DFT results

Q: What does GGA-PBEsol give for Ba2CaSiO (C2/m)?
A: The S-wave velocity of the polycrystalline material is 2.404 km/s and the Debye temperature from elastic wave velocities is 266.2 K.

Task: estimate the HSE result for rhombohedral ScIn₂AlN₄ (R3m) (-1% equibiaxial strain in (0001)).
Answer: calculated band gap 2.78 eV

Q: What does DFT-LDA give for rhombohedral Mg₂SeTe (R-3m)?
A: The hole effective mass (harmonic mean over directions) is 0.289 m_e.

Task: estimate the DFT-LDA result for InAlP2 (I-42d) (+3% biaxial strain in the (001) plane).
Answer: volume per atom 22.8 Å³ per atom

Task: estimate the r²SCAN result for Ti3Sn (Pm-3n).
Answer: volume per atom 17.9 Å³ per atom

Task: estimate the PET-MAD-S 1.6 (machine-learned potential) result for trigonal K₂CdSnBi₂ (P3m1) (at the lattice parameters of K₂PbSnBi₂).
Answer: softest optical mode frequency at q = 0 (negative if unstable) 22.07 cm-1

Q: What does DFT-LDA give for hexagonal nickel(II) sulfide?
A: The electronic DOS in a window of about ±0.2 eV centered on the Fermi energy is 0.580 states/eV per atom.

Task: estimate the RPA@r2SCAN result for monoclinic Ti₄BC₃ (Cm).
Answer: formation enthalpy -0.54 eV atom⁻¹

Q: What does HSE12 give for rhombohedral CdBeZn₂S₄ (R3m)?
A: The calculated lowest direct bandgap is 3.280 eV.

Q: What does GGA-PBEsol give for rhombohedral CsNdSe₂ (R-3m)?
A: The calculated density is 5.440 g/cm³, the mean NN distance is 3.095 Å, the unit-cell edge length a is 4.321 Å, the c is 24.64 Å and the ⟨d⟩ from the Se site to its 3 NNs is 2.935 Å.

Task: estimate the GGA-PBEsol result for trigonal FrAg₃S₂ (P-3m1) (remark: doubtful).
Answer: electron effective mass 0.44 m_e

Task: estimate the r²SCAN result for monoclinic PbSi₂Ge₂ (Cm) (at the lattice parameters of SnSi₂Ge₂).
Answer: mean NN distance 2.425 Å and ⟨d⟩ from the Pb site to its 4 NNs 2.641 Å

Task: estimate the GW (G0W0@r2SCAN) result for Ag2SeO4 (Fddd).
Answer: calculated band gap 2.12 eV

Task: estimate the MS2 result for tetragonal YTeI (P4/nmm).
Answer: formation enthalpy -1.28 eV atom⁻¹

Q: What does optPBE-vdW give for cubic MgHfCuZn (F-43m)?
A: The calculated band gap is 0.00 eV.

Q: What does HSE give for tetragonal tungsten diselenide (P4₂/mnm)?
A: The volume per atom is 20.9 Å³ per atom.
In experiments on WSe2 (P63/mmc), the volume is 20.15 Å³/atom (diffraction).

Q: What does r2SCAN+D3(BJ) give for rhombohedral InGaS₂ (R3m)?
A: The unit-cell edge length a is 3.719 Å, the c is 47.82 Å, the calculated density is 4.325 g/cm³, the mean NN distance is 2.428 Å, the minimum first-shell coordination distance d_min of Ga is 2.369 Å and the d_max from Ga to its first coordination shell is 2.439 Å.

Task: estimate the PBE0 result for orthorhombic Na₂GeBr₂Cl₂ (Cmmm) (+2% [010] uniaxial strain).
Answer: calculated band gap 4.38 eV

Task: estimate the EAM (force field) result for CuAg (P4/nmm).
Answer: volume per atom 14.8 Å³ per atom

Q: What does GAM give for Co2Al2SnSi (Imma)?
A: The electronic DOS in a window of about ±0.4 eV centered on the Fermi energy is 0.458 states/eV per atom, the spin polarization near the Fermi level is 4.92 % and the maximum local spin moment is 0.524 μB.

Task: estimate the SCAN+rVV10 result for B2 MnRh (+2.4% equibiaxial strain in (110)).
Answer: volume per atom 13.9 Å³ per atom
Measurements on unstrained MnRh (Pm-3m) find a volume of 14.20 Å³/atom (diffraction).

Task: estimate the GGA-PBEsol result for tetragonal Ta₂NbIr (P4/mmm) (remark: without LO-TO splitting).
Answer: highest-frequency Γ mode without LO–TO splitting 243 cm-1

Task: estimate the HSE result for rhombohedral Ga₄NAs₂P (R3m).
Answer: volume per atom 19.3 Å³ per atom

Q: What does r²SCAN give for hexagonal TaSi (P-6m2)?
A: The volume per atom is 15.9 Å³ per atom.